Calculated properties

* GaCu2Zn [P4/mmm], cell parameters taken from NiCu2Zn: LDA density of states within about 0.2 eV of the Fermi level 0.212 states/eV per atom, mean Fermi velocity 12.15 10⁵ m/s
* W2S3Se [P-3m1], P-3m1 order with 5% unlike pairs: GFN1-xTB (tight binding) (remark: doubtful: it relaxed to a cell whose proportions differ from the given one's by over 8%) volume 17.5 Å³ per atom
* ZrPdS4 [P2/m]: HSEsol calculated smallest direct gap 1.083 eV
* ordered Ga0.5Al1.5O3 [Cm]: HSE06@PBE calculated band gap 5.11 eV [expt.: Ga0.5Al1.5O3 (alloy, R-3c): band gap 7.88 eV (film, XPS energy-loss onset)]
* zinc-blende copper(I) chloride: GW (G₀W₀@PBE) calculated band gap 1.27 eV [expt.: band gap 3.4 eV (4 K)]
* SrSe2 [I4/mcm], cell parameters taken from SrS2: SevenNet-0 (machine-learned potential) elastic constant C11 88.47 GPa, elastic constant C12 75.59 GPa, elastic constant C13 49.17 GPa, elastic constant C33 78.62 GPa, elastic constant C44 -8.28 GPa
* HfNbTi2O8 [Pm]: GGA-PBEsol calculated band gap 0.00 eV
* Sr2ScTaO6 [Amm2]: GGA-PBE volume 13.7 Å³ per atom
* AlBN2 [P-4m2]: PET-OMat-S+D3(BJ) (machine-learned potential) volume 8.1 Å³ per atom
* In2S2Se [Cc]: GGA-PBEsol lattice constant a 11.54 Å, lattice constant b 6.692 Å, lattice constant c 7.036 Å, density 5.379 g/cm³, mean distance to the nearest neighbour 2.568 Å, β of the conventional cell 122.1 °
* Ga4P3As [Amm2]: GFN1-xTB (tight binding) shear modulus (Hill average) 35.61 GPa, Young's modulus (Hill average) 90.63 GPa, Poisson's ratio (Hill average) 0.273, Vickers hardness (empirical estimate) 5.377 GPa, longitudinal speed of sound in a polycrystal 5.296 km/s, transverse speed of sound in a polycrystal 2.961 km/s
* HfWO5 [Pmn21], -1.5% uniaxial strain along [100]: GGA-PBEsol (remark: doubtful) hole mass (harmonic mean over directions) 1.299 m_e